With mBEEF, we obtain for the (010) face of monoclinic La3PSe2 [C2/m] (19.1 Å film) (remark: doubtful: it includes the strain energy of another functional's geometry) a γ_surf of 1.14 J/m². With r2SCAN+D3(BJ), we obtain for γ-H4NBr [P4/nmm] a mean atomic volume of 10.7 Å^3/atom. In the lab, H4NBr (P4/nmm) shows a volume of 11.70 Å³/atom (diffraction). Calculations on a neutral arsenic vacancy (VAs) (site 2 of 2) in monoclinic In5N2As2Sb [Cm] (30-atom cell, from the pure elements) with GGA-PBEsol yield a formation energy of 0.77 eV. Calculations on monoclinic Mg2Cd5STe6 [Cm] with HSE yield a theoretical largest Eg near the Fermi energy of 1.746 eV and a theoretical E_gap (HOMO-LUMO) of 1.746 eV. With r²SCAN, we obtain for Zn substituting for Ga in rock-salt GaTe [Fm-3m] (1 in 27) (remark: doubtful) a substitution energy of -0.30 eV. With SG4, we obtain for a free-standing 2D crystal of monoclinic NiV2Se6 [C2/m] (2 layers) a vacuum work function of 5.06 eV. With HSE, we obtain for a neutral O interstitial in Mn3WO6 [R-3] (40-atom cell) (remark: not the ground state) a largest displacement of a host atom of 0.623 Å. Calculations on the (10-10) face of rhombohedral BaPdAg2Ga4 [R-3m] (5.1 Å film) with r2SCAN+D3(BJ)-ATM yield a γ_surf of 0.86 J/m². Calculations on a neutral ruthenium vacancy (Vac_Ru) (site 1 of 2) in hexagonal VWRu6 [P-6m2] (24-atom cell) with GGA-PBEsol yield a density of states within about 0.4 eV of the Fermi energy of 1.078 states/eV per atom. Calculations on B2 ScAg with GGA-PBEsol yield a mean atomic volume of 19.4 Å^3/atom. Experimentally, it has a volume of 19.86 Å³/atom (diffraction). With LDA, we obtain for the (110) face of tetragonal AgCu9 [P4/mmm] (7.3 Å film) a density of states within about 0.2 eV of the Fermi energy of 0.342 states/eV per atom. With SOGGA, we obtain for monoclinic PtCd2Ag2 [Cm] (remark: doubtful: it includes the strain energy of another functional's geometry) a ΔE_mix vs. I4/m PtAg4 and I4/m PtCd4 of -58.46 meV/atom.